DFT results

compound & space group & system & functional & remark & ionization potential (IP) [eV] & experiment \\
\hline
MgZnF4 & Cmmm & (100) surface, 10.1 Å film & PBE & - & 8.75 & - \\
SnSiO$_4$ & - & film, in (100) orientation,, ca. 9 Å thick, in the ordered crystal's own setting, outermost O sites occupied by Se & PBE & - & 5.15 & - \\
LiBGeO$_4$(100) slab & No. 82 & thickness t = 6.8 Å & PBE & - & 7.13 & - \\
BaS2 & Cmcm & (001) surface, 9.0 Å film & RPBE & - & 3.55 & - \\
InSb3Se3Te3 & Pm & sheet, 1 layer & r2SCAN+rVV10 & doubtful & 5.41 & - \\
ZrTiO$_4$(010) slab & No. 7 & thickness t = 15.0 Å & PBE & - & 7.19 & - \\
Ta$_2$O$_5$(001) slab & No. 12 & thickness t = 13.8 Å & HSE06@PBE & - & 7.61 & - \\
SrGeTeS6 & P312 & (11-20) surface, 6.3 Å film & PBEsol & doubtful: the cells may differ in a second way, such as a distortion that only some of them made, so their differences needn't come from the stated change & 6.42 & - \\
InScAl2O6 & P21/c & (010) surface, 10.3 Å film & LDA & - & 6.44 & - \\
BiSbTe3 & P2/m & sheet, 1 layer & PBE & - & 5.11 & - \\
CsHF$_2$ & - & film, in (100) orientation,, ca. 9 Å thick, in the ordered crystal's own setting, outermost F sites occupied by Br & revTPSS & - & 6.39 & - \\
Sn5SSe4 & R-3m & (11-20) surface, 4.2 Å film & LDA & - & 4.95 & - \\
fluorite-type SrF$_2$(110) slab & - & thickness t = 10.2 Å & HSE06@PBE & - & 8.25 & SrF2 (Fm-3m): ionisation energy = 10.96 eV (printed as work function, Fermi energy plus half the gap) \\
SnO$_2$(0001) slab & No. 154 & thickness t = 12.5 Å & HSE06@PBE & - & 8.63 & SnO2 (rutile, P42/mnm): ionisation energy = 8.5 eV \\
MoTe$_2$ & - & two-dimensional crystal & PW91 & - & 4.92 & - \\
YSc$_2$InN$_4$(100) slab & No. 119 & thickness t = 9.3 Å & revTPSS & - & 3.64 & - \\
ZnSiP$_2$(11$\bar{2}$0) slab & No. 156 & thickness t = 3.7 Å & PBEsol & - & 5.78 & - \\
Mg$_2$ZnO$_3$(100) slab & No. 12 & thickness t = 19.2 Å & PBE & - & 5.15 & - \\
KF(110) slab & No. 225 & thickness t = 7.5 Å & PBEsol & - & 5.65 & KF (Fm-3m): ionisation energy = 10.44 eV (photoelectric threshold) \\
Al$_5$NP$_4$(100) slab & No. 44 & thickness t = 5.6 Å & PBE+D3(BJ) & - & 5.34 & - \\
α-LiAlO$_2$(11$\bar{2}$0) slab & No. 166 & thickness t = 7.1 Å & PBEsol & - & 5.73 & - \\
GeSiN$_2$O(010) slab & No. 8 & thickness t = 9.0 Å & PBE & - & 6.57 & - \\
GeBi2Te4 & R-3m & sheet, 2 layers & rev-vdW-DF2 & - & 5.05 & - \\
GeSi3 & P3m1 & (11-20) surface, 7.8 Å film, hydrogen-capped & PBE & - & 4.85 & - \\
RbBSe$_3$(010) slab & No. 14 & thickness t = 12.3 Å & PBE & - & 3.77 & - \\
rock-salt ZnO(110) slab & No. 225 & thickness t = 9.1 Å & PBE+D3(BJ) & - & 5.12 & ZnO (P63mc): ionisation energy = 7.82 eV (photothreshold) \\
SiGe(11$\bar{2}$0) slab & No. 156 & hydrogen-terminated film, 4.0 Å thick & LDA & - & 5.09 & - \\
Al$_2$SeS & No. 160 & two-dimensional crystal, 4-layer slab & LDA & doubtful & 5.70 & - \\
InGaAl2Sb4 & Cm & (010) slab, 4.4 Å thick film & LAK & - & 5.07 & - \\
Ga$_2$TeS & - & two-dimensional crystal & PBE+D3 & doubtful & 5.41 & - \\
GaAlP$_2$(010) slab & No. 26 & thickness t = 20.2 Å & HSE06@PBE & - & 5.90 & - \\
MgZnO$_2$(010) slab & No. 8 & thickness t = 5.0 Å & PBE & - & 5.63 & - \\